1. Mo$_{2}$S$_{3}$Se (P3m1, No. 156): PET-MAD-S 1.6+D3(BJ) (machine-learned potential) average volume per atom 18.4 Å3/atom
2. Fe$_{2}$CoPt (Immm, No. 71): EAM (force field) average volume per atom 11.5 Å3/atom
3. Hf4Co7Ge6 (Im-3m), -4.5% biaxial strain in the (001) plane: PET-MAD-S 1.6 (machine-learned potential) average volume per atom 13.1 Å3/atom
4. SnSiO4 (Cmmm), at 2 GPa: MACE-MPA-0+D3(BJ) (machine-learned potential) average volume per atom 10.0 Å3/atom
5. BiRuO$_{3}$ (R3c, No. 161), -1.2% uniaxial strain along [0001]: r²SCAN average volume per atom 12.1 Å3/atom
6. TaCd$_{3}$ (Pm$\bar{3}$m, No. 221): GGA-PBEsol average volume per atom 18.7 Å3/atom
7. tetragonal perovskite barium metatitanate, +1.2% uniaxial strain along [001]: rigid-ion Morse (force field) (remark: doubtful) average volume per atom 12.9 Å3/atom; vs experiment: unstrained BaTiO3 (P4mm): volume = 12.85 Å³/atom (diffraction)
8. ZrTaAlC (P3m1): GGA-PBE average volume per atom 15.8 Å3/atom
9. In$_{5}$Ga$_{2}$PAs$_{6}$ (R3m, No. 160): GGA-PBEsol average volume per atom 26.2 Å3/atom
10. β-trisilicon tetranitride, +2.25% biaxial strain in the (11-20) plane: MACE-MPA-0 (machine-learned potential) average volume per atom 10.9 Å3/atom; vs experiment: unstrained Si3N4 (P63/m): volume = 10.39 Å³/atom (150 K, diffraction)
11. MoW$_{2}$Se$_{9}$ (Cmmm, No. 65): GGA-PBEsol average volume per atom 31.7 Å3/atom
12. hexagonal WSi2 (P6222), -4.5% biaxial strain in the (0001) plane: MACE-MPA-0+D3(BJ) (machine-learned potential) average volume per atom 12.5 Å3/atom; vs experiment: unstrained WSi2 (I4/mmm): volume = 13.48 Å³/atom (diffraction)
13. 2H-NbS2 (P63/mmc): rev-vdW-DF2 average volume per atom 19.6 Å3/atom
14. B1 lanthanum monotelluride, +0.75% biaxial strain in the (110) plane: PET-OMat-S (machine-learned potential) average volume per atom 34.3 Å3/atom; vs experiment: unstrained LaTe (Fm-3m): volume = 33.22 Å³/atom (diffraction)
15. gamma-phosphorus(V) nitride (Imm2, No. 44): PET-OMat-S (machine-learned potential) average volume per atom 9.7 Å3/atom; vs experiment: volume = 9.25 Å³/atom (diffraction)
16. Ga$_{2}$Al$_{2}$N$_{2}$AsP (P2, No. 3): GGA-PBE average volume per atom 16.0 Å3/atom
17. NbTaN2 (P-3m1): GGA-PBEsol average volume per atom 10.6 Å3/atom
18. TiPt$_{3}$Si$_{3}$Ge (Pm, No. 6): GGA-PBE average volume per atom 16.0 Å3/atom
19. PdFe5 (P-6m2): EAM (force field) average volume per atom 12.5 Å3/atom
20. BiNiO$_{3}$ (bismuth nickel oxide) (R3c, No. 161), +0.8% biaxial strain in the (0001) plane: MACE-MPA-0 (machine-learned potential) (remark: doubtful: it relaxed to a cell whose proportions differ from the given one's by over 8%) average volume per atom 12.8 Å3/atom
21. Pb$_{7}$S$_{4}$Se$_{3}$ (R3m, No. 160): GGA-PBE average volume per atom 28.3 Å3/atom
22. CuAu-ordered GaAlN$_{2}$ (P$\bar{4}$m2, No. 115): PBE+D3(BJ) average volume per atom 11.0 Å3/atom
23. BiSbSe2Te (R3m): optB88-vdW average volume per atom 31.4 Å3/atom
24. In$_{2}$GaN$_{3}$ (P3m1, No. 156): r²SCAN+D4 average volume per atom 14.1 Å3/atom
25. Mg3ZnO4 (R-3m): GGA-PBE average volume per atom 9.9 Å3/atom
26. LaCu2 (P6/mmm): r²SCAN+D4 average volume per atom 20.3 Å3/atom; vs experiment: volume = 20.76 Å³/atom (diffraction)
27. WSeTe (R3m, No. 160): PBE+D3(BJ) average volume per atom 22.0 Å3/atom
28. Pb$_{3}$Hf$_{2}$TiO$_{9}$ (P4/mmm, No. 123): GGA-PBE average volume per atom 13.8 Å3/atom
29. cubic perovskite calcium metastannate (Pm$\bar{3}$m, No. 221): SevenNet-l3i5+D3(BJ) (machine-learned potential) average volume per atom 13.2 Å3/atom; vs experiment: volume = 12.28 Å³/atom (diffraction)
30. ZrMoN$_{2}$ (R$\bar{3}$m, No. 166), +4.5% uniaxial strain along [1-100]: GGA-PBE average volume per atom 11.2 Å3/atom
31. EuBi3 (P4/mmm), +0.75% biaxial strain in the (001) plane: GGA-PBEsol average volume per atom 29.9 Å3/atom
32. WMo$_{2}$VTe$_{8}$ (Pm, No. 6): rev-vdW-DF2 average volume per atom 25.8 Å3/atom